* hexagonal BaSn₃ in P6₃/mmc, no. 194, compare: mixture: DFT (PBEsol) volume in PBEsol 30.41 Å³ per atom, formation energy in PBEsol -0.526 eV per atom; vs measured: volume 30.93 Å³/atom (120 K, diffraction), formation enthalpy -189 kJ/mol (from Ba and grey Sn)
* hexagonal IrTe in P6₃/mmc, no. 194, compare: mixture: DFT (PBEsol) volume in PBEsol 19.93 Å³ per atom, formation energy in PBEsol 0.087 eV per atom; vs measured: volume 18.09 Å³/atom (diffraction)
* NiAs-type IrSb, compare: mixture: DFT (PBEsol) volume in PBEsol 19.30 Å³ per atom, formation energy in PBEsol -0.171 eV per atom
* rhombohedral NaCo(CO₃)₂ in R3̄, no. 148, compare: mixture: DFT (PBEsol) volume in PBEsol 9.67 Å³ per atom, formation energy in PBEsol -1.450 eV per atom
* trigonal Pd₃ZnIn₂ in P3̄m1, no. 164, compare: mixture: DFT (PBEsol) volume in PBEsol 16.05 Å³ per atom, formation energy in PBEsol -0.525 eV per atom
* YPd2In in Fm-3m, compare: structure: DFT (PBEsol) volume in PBEsol 18.73 Å³ per atom, formation energy in PBEsol -0.836 eV per atom
* monoclinic Li₃(N₃)Cl₂ in C2/m, no. 12, compare: mixture: DFT (PBEsol) volume in PBEsol 13.80 Å³ per atom, formation energy in PBEsol -1.029 eV per atom